Computed values

PBE run on Ni2Ge in P63/mmc, at 10 GPa finished: lattice constant a = 3.971 Å, lattice constant c = 4.991 Å, density = 9.259 g/cm³, mean distance to the nearest neighbour = 2.360 Å [measured: Ni2Ge (NiAs type, P63/mmc) at ambient pressure: a = 3.95, c = 5.04 Å (composition may deviate from nominal)]
LDA run on cristobalite-type BPO4 in I-4, +1.6% biaxial strain in the (001) plane finished: calculated band gap = 7.12 eV
PBE run on HfSSe, ultrathin sheet finished: ionization potential = 5.68 eV
PBE+D3(BJ) run on W2MoReS8 in Pmm2, +0.75% biaxial strain in the (010) plane finished: longest distance from S to its first shell of neighbours = 2.440 Å
WC run on LaScO3 in P3m1, on the lattice of LaLuO3 finished: calculated smallest direct gap = 3.610 eV [measured: unstrained LaScO3 (Pnma): band gap = 6.0 eV (onset of optical conductivity)]
MACE-MPA-0 (machine-learned potential) run on CuInOS in Pmm2 finished: shear modulus (Hill average) = 18.33 GPa, Young's modulus (Hill average) = 50.24 GPa, Poisson's ratio (Hill average) = 0.370, longitudinal speed of sound in a polycrystal = 4.099 km/s, transverse speed of sound in a polycrystal = 1.862 km/s, elastic Debye temperature = 239.5 K
PBE run on FeIr in No. 166, -3% equibiaxial strain in (0001) finished: net moment = 0.00 μB per atom
PBE run on Pb2ZrTiO6 in No. 99, uniaxially strained by +2.25% along [110], zero transverse strain finished: mean distance to the nearest neighbour = 2.049 Å, shortest distance from Zr to its first shell of neighbours = 1.962 Å, longest distance from Zr to its first shell of neighbours = 2.142 Å
PBEsol run on gamma-Ni finished: net moment = 0.60 μB per atom [measured: saturation moment per atom = 0.6 μB (fcc)]
mBJ run on Sc2InN3 in No. 71, -1.2% equibiaxial strain in (001) finished: calculated band gap = 2.01 eV
LDA run on GaS in No. 166, -2.4% equibiaxial strain in (0001) finished: mean electron mass = 0.48 electron masses
PBE run on MgZnW2O8 in No. 3, +2% equibiaxial strain in (001) finished: hole mass (harmonic mean over directions) = 2.593 m_e, energy relative to the unstrained cell = 5.217 meV/atom, mean in-plane stress, positive in tension = 3.708 GPa
r²SCAN run on BeCd4Se2Te3 in No. 8, uniaxially strained by +2% along [001] finished: longest distance from Cd to its first shell of neighbours = 2.853 Å, mean transverse strain = -0.774 %
SevenNet-0 (machine-learned potential) run on Pb3ZrNb2O9 in No. 65 finished: volume = 14.3 Å³ per atom
PBE run on CaPbTi2O6 in No. 25, under an applied pressure of 2.5 GPa (remark: doubtful) finished: hole mass (harmonic mean over directions) = 1.415 m_e
PBE0@PBE run on chalcopyrite ZnSiAs2 in I-42d finished: calculated smallest direct gap = 2.367 eV [measured: smallest direct gap = 2.12 eV (chalcopyrite, 300 K, A transition, pseudodirect material)]
LDA run on LuTaO4 in I-4m2 finished: bulk modulus = 191 GPa
optB88-vdW run on HfSnS2Se2 in No. 8, +2.4% equibiaxial strain in (001) finished: energy relative to the unstrained cell = 6.654 meV/atom, mean in-plane stress, positive in tension = 1.668 GPa
PBE run on TiMn2 in P63/mmc, -1% biaxial strain in the (0001) plane finished: lattice constant a = 4.682 Å, lattice constant c = 7.883 Å, density = 7.002 g/cm³, mean distance to the nearest neighbour = 2.452 Å, shortest distance from Ti to its first shell of neighbours = 2.749 Å, longest distance from Ti to its first shell of neighbours = 2.942 Å [measured: unstrained TiMn2 (C14, P63/mmc): a = 4.835, c = 7.933 Å]
LDA run on HfSiC2 in No. 186 finished: hole mass (harmonic mean over directions) = 1.158 m_e
GW (G0W0 from PBEsol) run on In2SeS in No. 187 finished: calculated band gap = 1.00 eV
LDA run on HfTiAg in No. 107 finished: density of states within about 0.2 eV of the Fermi level = 0.523 states/eV per atom, mean Fermi velocity = 3.984 10⁵ m/s
GW (G0W0 from LDA) run on InAlPAs in No. 156 finished: calculated band gap = 0.86 eV
PBEsol run on Zn2GaAl3O8 in No. 8, +1.6% equibiaxial strain in (100) finished: mean electron mass = 0.29 electron masses